First-principles data

Task: estimate the DFT-r2SCAN result for HfO2:Ba (Pca2₁, 6.25% cation-site substitution, 3.12% of O sites vacant for charge balance) ((001) thin film under -2% biaxial strain, one quasirandom Hf30Ba2O62 supercell) (remark: not checked against measurements).
Answer: lattice constant a 5.189 Å, lattice constant b 4.929 Å and lattice constant c 5.186 Å

Task: estimate the DFT-PBEsol result for rutile-structured TiO2 with 2 indium substituted for titanium and 1 missing oxygen atom per 24 formula units (lowest-energy configuration found, relaxed to zero stress, space group P1, parent rutile axes with a ≤ b) (remark: not checked against measurements; the rutile cell can't hold a distortion that may lower it).
Answer: lattice constant a 4.626 Å, lattice constant b 4.629 Å, lattice constant c 2.981 Å, volume per formula unit 31.92 Å³ and largest deviation of a cell angle from 90° 1.3 degrees

Q: What does DFT-PBEsol give for the Ta-Ir compound TaIr [#51] (remark: the lattice has imaginary phonons at 295 K in one or more functionals)?
A: The lattice constant a is 13.7048 Å, the lattice constant b is 2.8455 Å and the lattice constant c is 4.8109 Å.
Measurements on it find a = 13.661, b = 2.83, c = 4.803 Å (diffraction, on the paper's own axes).

Q: What does r²SCAN+rVV10 give for rutile TiO2 with 1 Pb for Ti and 2 F for O in 16 formula units (lowest arrangement found, stress-free, space group C2, the ideal rutile cell's axes a ≤ b) (remark: not checked against measurements; the rutile cell can't hold a distortion that may lower it)?
A: The lattice constant a is 4.645 Å, the lattice constant b is 4.645 Å, the lattice constant c is 3.011 Å, the volume per formula unit is 32.47 Å³ and the largest deviation of a cell angle from 90° is 1.7 degrees.

Q: What does DFT-HSE06 give for wurtzite ZnO:Al with 4.17% cation-site substitution and 2.08% of cation sites vacant for charge compensation (fully relaxed, single Zn45Al2O48 SQS) (remark: not checked against measurements)?
A: The lattice constant a is 3.242 Å and the lattice constant c is 5.206 Å.

Task: estimate the DFT-r2SCAN result for zb-GaN:Be,Hf with Be on 16.7% and Hf on 16.7% of cation sites (fully relaxed, single Ga32Be8Hf8N48 SQS) (remark: not checked against measurements).
Answer: lattice constant a 4.494 Å

Task: estimate the DFT-r2SCAN result for zb-ZnO:Li,Sc with Li on 4.17% and Sc on 4.17% of cation sites (fully relaxed, single Zn44Li2Sc2O48 SQS) (remark: not checked against measurements).
Answer: lattice constant a 4.559 Å

Q: What does DFT-PBEsol give for layered hexagonal (held flat) Al0.75Sc0.25N with Si on 4.17% of the cation sites and C on 4.17% of the anion sites (stress-free, one quasi-random Al34Sc12Si2C2N46 cell) (remark: not checked against measurements)?
A: The lattice constant a is 3.395 Å and the lattice constant c is 4.258 Å.